Calculations on the (12-32) surface of Ca3MoO6 [R-3] with r²SCAN yield a surface energy γ of 1.0 J/m².
With r²SCAN+DMFT at 600 K with a fixed double counting, we obtain for Ru2MoGa [Fm-3m] (double counting: fixed, bands: r2scan, kelvin: 600) a magnetic-ion character at the poorer band edge in DMFT, set to 0 if gapless or if a wide band determines the gap of 0.00 %.
With OFR2, we obtain for AlHfZn [Imma, no. 74] a volume per atom of 16 Å³/atom.
With r²SCAN, we obtain for sillenite-type Bi12O20Ti a heat of formation of -1.5 eV atom⁻¹.
Calculations on BRbS3 [P21/c, no. 14] with HSE yield a calculated smallest direct gap of 3.57 eV.
Calculations on AcAlO3 [Pm-3m, no. 221] with r²SCAN yield a B_0 of 203 GPa.
With r²SCAN, we obtain for cubic perovskite SrCrO3 [Pm-3m] a B_0 of 194 GPa. Experimentally, it has a bulk modulus of 178 GPa (perovskite, 298 K, high-pressure x-ray diffraction).
Calculations on F6GaMo [R-3, no. 148] with r²SCAN+U yield a shear modulus of elasticity of 32 GPa and an E of 74 GPa.
Calculations on Nb4AlC2 [P63/mmc] with r²SCAN, harmonic yield a softest optical mode frequency at the Γ point (r2SCAN, negative for an unstable mode) of 55 1/cm, a highest Γ-point phonon frequency without LO-TO splitting (r2SCAN) of 626 1/cm, a r2SCAN frequency of the softest cell-doubling mode (imaginary shown as negative) of 30 1/cm, a r2SCAN most negative phonon frequency (0 if no imaginary modes) of 0 1/cm, a maximum phonon wavenumber at the r2SCAN level of 647 1/cm and an average phonon frequency ⟨ω⟩ calculated with r2SCAN of 329 1/cm.
With r²SCAN, we obtain for the (131) HgNiPr surface [Cmcm, no. 63] (NSP calculation) a workfunction of 3.3 eV.
With r²SCAN+U, we obtain for Fe2O4Sr [P21/c, no. 14] an energy gain of the lowest magnetic state found (collinear or noncollinear) over the trial's own order of 0.0 meV per magnetic atom, a frozen-geometry noncollinear (NCL) energy gain of 0.0 meV per magnetic atom, a noncollinear (NCL) energy gain ΔE vs. the lowest collinear (CL) state of 0.0 meV per magnetic atom, a stabilisation energy of non-coplanar magnetic order with respect to the lowest-energy planar or collinear order of 0.0 meV per magnetic atom, an energy of the FM state above the lowest magnetic order (collinear or noncollinear) of 272 meV per magnetic atom and a net magnetization after relaxing the spin orientations of 0.00 T.
With the RPA on the volume (on PBEsol's orbitals), we obtain for sodium wolframate [Fd-3m, no. 227] a V_0 (RPA) of 13.43 Å³/atom. Measurements on Na2WO4 (Fd-3m) find a volume of 13.59 Å³/atom (298 K, diffraction).